Simulation summary

DFT-r2SCAN run on RbGa4O(OH)3F8 (P1) finished: heat of formation = -2.32 eV atom⁻¹
DFT-r2SCAN run on La2As3S (P2_1/m) finished: heat of formation = -1.45 eV atom⁻¹
r2SCAN+rVV10 run on cadmium hydroxychloride (P-3m1) finished: heat of formation = -1.26 eV atom⁻¹ [expt.: Cd(OH)Cl (P63mc): formation enthalpy -498 kJ/mol (powder, 298 K, observed value from the National Bureau of Standards thermochemical tables)]
DFT-r2SCAN run on cubic sodium tantalate finished: heat of formation = -2.88 eV atom⁻¹ [expt.: NaTaO3 (orthorhombic perovskite, Pnma): formation enthalpy -1378 kJ/mol (powder, 298 K, oxide melt solution calorimetry with thermochemical cycle)]
DFT-r2SCAN run on Zr2Pb (P6_3/mmc) finished: heat of formation = -0.30 eV atom⁻¹
r2SCAN+rVV10 run on AgVP2S6 (P2/c) finished: heat of formation = -0.53 eV atom⁻¹
DFT-r2SCAN run on RbTl3Ca8CoTa9NbSbO39 (P1) finished: heat of formation = -2.88 eV atom⁻¹
DFT-r2SCAN run on Pd4Pt4BiS (I4/mmm) finished: heat of formation = -0.11 eV atom⁻¹
DFT-r2SCAN run on LaNi2In2 (C2/m) finished: heat of formation = -0.45 eV atom⁻¹
DFT-r2SCAN run on marcasite LiO2 (Pnnm) finished: heat of formation = -0.99 eV atom⁻¹
DFT-r2SCAN run on CeTe2O6 (P21/c) finished: heat of formation = -1.92 eV atom⁻¹
DFT-r2SCAN run on Zr37N38 (R-3) finished: heat of formation = -1.94 eV atom⁻¹
r2SCAN+U run on La2WO6 (P212121) finished: heat of formation = -3.27 eV atom⁻¹ [expt.: La2WO6 (phase not stated): formation enthalpy -2807 kJ/mol]
r2SCANh run on Ag15Pd2Ir15S32 (R-3m) finished: heat of formation = -0.44 eV atom⁻¹
DFT-r2SCAN run on Ba16Pt8O23Se (Amm2) finished: heat of formation = -2.12 eV atom⁻¹
r2SCAN+rVV10 run on Ag11GaMoAs3Se16 (Pm) finished: heat of formation = -0.14 eV atom⁻¹